Calculations on rhombohedral CoCrO6Y2 [R-3, #148] with BEEF-vdW yield a total magnetic moment per atom of 0.30 μB/atom. With PBEsol, we obtain for orthorhombic InSnZr [Cmcm, #63] an average volume per atom of 22.1 Å³ per atom. With PBEsol, we obtain for Pb3Ge3S2Se4 [P-3m1] an average volume per atom of 23.9 Å³ per atom. Calculations on trigonal Ge4Rh [P3_121, #152] with PBEsol yield an elastic modulus C44 of 57.78 GPa, a Poisson's ratio (Voigt–Reuss–Hill average) of 0.309, a polycrystalline longitudinal sound velocity of 4.831 km/s, a polycrystalline transverse sound velocity of 2.538 km/s and a Debye temperature from elastic constants of 327.6 K. In experiments on it, the Debye temperature is 340 K (polycrystal, calorimetric, low-temperature specific heat). With PBEsol, we obtain for tetragonal CoCuTi [I4mm, #107] (+2.4% biaxial strain in the (001) plane) a unit-cell parameter a of 3.106 Å, a c-axis lattice parameter of 7.833 Å, a mass per unit volume of 7.488 g cm⁻³, a mean nearest-neighbour (NN) spacing of 2.514 Å, a minimum first-shell distance around Ti of 2.503 Å and a longest Ti–neighbour distance in the first coordination sphere of 3.106 Å. Calculations on monoclinic C2H12F6N6Ti [C2/m, #12] (at 4 GPa) with r²SCAN+D3(BJ) (remark: doubtful: two programs disagree under rVV10) yield a unit-cell parameter a of 12.35 Å, a unit-cell parameter b of 7.375 Å and a minimum first-shell distance around F of 1.742 Å. Calculations on tetragonal CoGaNiPt [P4/nmm, #129] with HISS (remark: doubtful) yield an average volume per atom of 13.1 Å³ per atom. With PBEsol, we obtain for AuAg2Se2 [C2/m] a mean density of states in a window of roughly ±0.2 eV centred on EF of 0.191 states/eV per atom. Calculations on tetragonal AuInNi2 [P4/mmm, #123] (+1.5% biaxial strain in the (100) plane) with PBEsol yield an average volume per atom of 14.3 Å³ per atom. With MACE-MPA-0 (machine-learned potential), we obtain for hexagonal KSe2Ta [P6_3/mmc, #194] a compression modulus of 60 GPa. With PBEsol, we obtain for rhombohedral C5Si2Ti2W [R3m, #160] a heat of formation of 0.06 eV atom⁻¹. Calculations on trigonal La2S2Te [P-3m1, #164] with PET-OMat-S (machine-learned potential) yield an elastic modulus C44 of 28.95 GPa, a Poisson's ratio (Voigt–Reuss–Hill average) of 0.320, a polycrystalline longitudinal sound velocity of 4.012 km/s, a polycrystalline transverse sound velocity of 2.065 km/s and a Debye temperature from elastic constants of 220.2 K.